Calculated properties

Si₂Se, 2D sheet; HSE06; ionization energy: 5.21 eV
tetragonal VMoNi₈ (space group P4/m); OFR2; computed band gap: 0.00 eV
tetragonal RuAl₂ (space group I4/mmm), Pd at the Ru position (PdRu), substituted fraction x = 1/16; HISS+SOC; computed widest gap near the Fermi level: 0.572 eV; computed gap between filled and empty levels: 0.572 eV; vs experimental value: undoped RuAl2 (Fddd): band gap 0.3 eV (polycrystal, 95% dense, Arrhenius fit of resistivity above 500 K)
hexagonal ScPd₆Sn₂ (space group P6̄2m), neutral O in an interstitial position (Oᵢ), supercell size: 27 atoms; r2SCAN; largest shift of a host atom: 0.328 Å
tetragonal Nb₂Co₂GaSb (space group I4̄2d); MACE-MPA-0 (machine-learned potential); bulk modulus: 174 GPa
trigonal MgI₂ (space group P3m1), 2D sheet, 2L; r2SCAN+D3(BJ)+SOC; cleavage energy: 0.20 J/m²
tetragonal ordered Sc₀.₇₅In₀.₁₂₅Al₀.₁₂₅N (space group P4̄2m), neutral Sc vacancy (VSc) (site 2 of 3), supercell size: 32 atoms; LAK; net spin moment of the cell: 1 μB; largest spin moment on one atom: 0.162 μB
tetragonal SmOBr (space group P4/nmm), (1 0 0)-oriented surface, film 3.9 angstroms in thickness; PBEsol+SOC; work function: 5.75 eV
monoclinic CaMgTaN₃ (space group P2₁/m), (0 0 1)-oriented surface, film 7.7 angstroms in thickness; HSE06; mean distance to the nearest neighbour: 2.099 Å; distance between the film's outermost nuclei: 6.970 Å; shortest distance between two atoms: 1.931 Å
tetragonal Zr₂ZnIn (space group P4/mmm), (1 1 0)-oriented surface, film 8.6 angstroms in thickness; PBEsol; surface energy: 1.55 J/m²
tetragonal Ni₅InTe (space group P4/mmm), neutral antisite Ni on the Te sublattice (NiTe), supercell size: 28 atoms, reference: pure elements; PET-OMat-S (machine-learned potential); formation energy: 2.01 eV
SrCuAs, (11-20) film, about 8 Å thick (on the ordered crystal's own axes), with P for the outermost As; HSE06; computed smallest direct gap: 0.946 eV
rhombohedral NiTe (space group R3m), Se at the Te position (SeTe), substituted fraction x = 1/15; SevenNet-l3i5 (machine-learned potential); substitution energy: -0.05 eV
rhombohedral Mn₃Fe₃Ni (space group R3m), Cu at the Fe position (CuFe) (next to 6 Fe, 5 Mn and 3 Ni), substituted fraction x = 1/12; PBEsol+DMFT; largest lasting moment of a d shell in the paramagnet: 1.840 μB; largest instantaneous moment of a d shell: 2.664 μB
orthorhombic Y₂ScNiCu₂Al₃ (space group Amm2), neutral antisite Sc on the Y sublattice (ScY), supercell size: 36 atoms; HSE06; density of states within about 0.4 eV of the Fermi level: 0.556 states/eV per atom
tetragonal HfSc₂MnRu₂ (space group I4/mmm); vdW-DF2; computed band gap: 0.00 eV